Computed values

PET-OMat, harmonic, on a structure that the potential relaxed and DFT didn't gives chalcostibite CuSbS2 in Pnma (remark: without LO-TO splitting) a highest phonon wavenumber at q = 0 (without LO–TO splitting) of 327 cm-1. As measured, CuSbS2 (chalcostibite, Pnma) has a highest zone-centre phonon of 335 cm⁻¹ (film, Raman).